DFT results

potassium ferrite (KFeO$_{2}$) (R3) by r²SCAN+U => maximum atomic magnetic moment μ$_{max}$ 3.72 μ_B, magnetization 0.00 T, FM stabilisation energy against the most favourable competing order -253 meV per magnetic atom; vs experiment: KFeO2 (Pbca): ordered moment = 3.91 μB (for Fe)
lithium hexafluoroantimonate(V) (LiSbF$_{6}$) (R$\bar{3}$) by r²SCAN+rVV10 => cell volume per atom 12.0 Å³/atom
LiLuO2 (C2/c) by DFT (r2SCAN) => ΔH$_{f}$ -3.15 eV/atom
Rb2MgPb (P4/nmm) by DFT (r2SCAN) => ΔH$_{f}$ -0.18 eV/atom
LaHfIr (P4/nmm) by DFT (PBE) => ΔH$_{f}$ -0.69 eV/atom
Cl$_{6}$CrLiV (R3) by r²SCAN+rVV10 => theoretical density 2.87 g/cm³, E$_{coh}$ per atom 3.80 eV/atom
α-gallium germanium telluride by an optimally tuned hybrid (PBE-based, with a spin-orbit correction) => computed band gap indirectness (E$_{dir}$ − E$_{g}$) from the optimally tuned hybrid 0.00 eV
Cs2NaCo(CN)6 (Fm-3m) by hybrid DFT (HSE06) => computed min. direct gap 6.96 eV
rubidium metaphosphate (RbPO$_{3}$) (Cmc2$_{1}$) by DFT (PBE) => ΔH$_{f}$ -2.25 eV/atom; vs experiment: RbPO3 (P21/c): formation enthalpy = -1237 kJ/mol (298.15 K, National Bureau of Standards evaluation of decomposition pressures)
B$_{3}$CsS$_{5}$ (P$\bar{4}$2$_{1}$m) by DFT (PBE) => ΔH$_{f}$ -0.64 eV/atom
La$_{2}$O$_{9}$V$_{3}$ (P4/mmm) by DFT (r2SCAN) => maximum atomic magnetic moment μ$_{max}$ 0.87 μ_B, magnetization 0.05 T, magnitude of the spin polarisation of the Fermi-level density of states 20 %, FM stabilisation energy against the most favourable competing order -5 meV per magnetic atom
MnRbS$_{2}$ (C2/c) by DFT (r2SCAN) => ΔH$_{f}$ -1.15 eV/atom
CoGaHf (P$\bar{6}$2m), treated as non-magnetic by DFT (r2SCAN) => cell volume per atom 14.9 Å³/atom
ErS$_{2}$ (P2$_{1}$/c) by DFT (r2SCAN) => theoretical density 6.54 g/cm³, energy above the lowest-energy combination of other phases 27 meV/atom
Ca$_{4}$N$_{3}$ (I$\bar{4}$3d) by DFT (r2SCAN) => magnetic moment per atom 0.13 μ_B/atom
claudetite (arsenic(III) oxide) (P2$_{1}$/c) by evGW0 => computed energy band gap 6.23 eV; vs experiment: band gap = 4.0 eV (monoclinic)
GaSb$_{3}$Zr$_{5}$ (Cmcm) by DFT (r2SCAN) => theoretical density 7.61 g/cm³, energy above the lowest-energy combination of other phases 119 meV/atom, E$_{coh}$ per atom 5.08 eV/atom, DOS at E$_{F}$ 0.35 per eV per atom
Al$_{2}$Mo$_{7}$O$_{18}$V$_{3}$ (P1) by hybrid DFT (HSE06) => magnetic moment per atom 0.03 μ_B/atom
La$_{2}$MnO$_{6}$Rh (P2$_{1}$/c) by DFT (PBE) => cell volume per atom 12.4 Å³/atom
BaBiHgK (Pbcm) by DFT (r2SCAN) => cell volume per atom 38.0 Å³/atom
O$_{8}$TcTiV$_{2}$ (C2/m) by r²SCAN+U => cell volume per atom 10.3 Å³/atom
AsCoZn$_{2}$ (P4$_{2}$/mnm) by DFT (r2SCAN) => magnetic moment per atom 0.24 μ_B/atom
F$_{5}$IrRb (P4/mmm) by DFT (r2SCAN) => maximum atomic magnetic moment μ$_{max}$ 0.49 μ_B, magnetization 0.00 T, FM stabilisation energy against the most favourable competing order -3 meV per magnetic atom
AlCo$_{2}$Fe$_{2}$ (R$\bar{3}$m) by DFT (r2SCAN) => energy difference ΔE = E(AFM) − E(FM) with both states in the same structure 206.3 meV per magnetic atom, Δ(E_↑↓ − E_↑↑) per 1% increase in cell volume -1.39 meV per magnetic atom, excess volume ΔV/V of the FM configuration over the antiparallel configuration -0.89 %, ratio of magnetic moment magnitudes, parallel to antiparallel spin order 1.03